Calculated properties

cubic Laves phase GdRh2 was studied in DFT-r2SCAN, where its μ_Gd equals 7.13 Bohr magnetons and its μ_Rh equals -0.15 Bohr magnetons. Ac1 Np1 O6 Ti1 in P312 was studied in r²SCAN+U, where its μ_Np equals 1.82 Bohr magnetons and its μ_O equals -0.03 Bohr magnetons. Within DFT-r2SCAN, Pt3 Rh1 in I4/mmm is found to have a μ_Rh of 0.98 Bohr magnetons. Cu1 Pt6 Rh1 in P4/mmm was studied in DFT-r2SCAN, where its μ_Rh equals 1.05 Bohr magnetons. I2 Pa1 Te1 in Cm was studied in r²SCAN+rVV10, where its μ_Pa equals 0.92 Bohr magnetons and its μ_Te equals -0.07 Bohr magnetons. Cd2 Mn1 O6 Pu1 in R-3 was studied in r²SCAN+U, where its μ_Mn equals 2.85 Bohr magnetons, its μ_Pu equals 3.45 Bohr magnetons and its μ_O equals -0.04 Bohr magnetons. Within r²SCAN+U, Ca1 F5 W1 in P21/c is found to have a μ_W of 1.44 Bohr magnetons. Ni2 Np1 O8 Pt1 in Cmmm was studied in r²SCAN+U, where its μ_Ni equals 1.56 Bohr magnetons, its μ_Pt equals 0.12 Bohr magnetons and its μ_Np equals 1.07 Bohr magnetons. Within r²SCAN+U+rVV10, Cl8 Fe2 Hg1 Rb1 in C2/m is found to have a μ_Hg of -0.29 Bohr magnetons and a μ_Fe of 3.84 Bohr magnetons. CeRu2Ge2 in I4/mmm was studied in DFT-r2SCAN, where its μ_Ce equals 0.90 Bohr magnetons and its μ_Ru equals -0.04 Bohr magnetons. Measurements on it find an ordered moment of 1.98 μB (for Ce, at 1.5 K, by neutron diffraction, on a polycrystal). Within r²SCAN+rVV10, Sb3 Sc2 Y3 in P63/mcm is found to have a μ_Y of 0.06 Bohr magnetons and a μ_Sc of 0.41 Bohr magnetons. Co1 La2 Ni3 Si4 in P-4m2 was studied in DFT-r2SCAN, where its μ_Co equals 1.24 Bohr magnetons.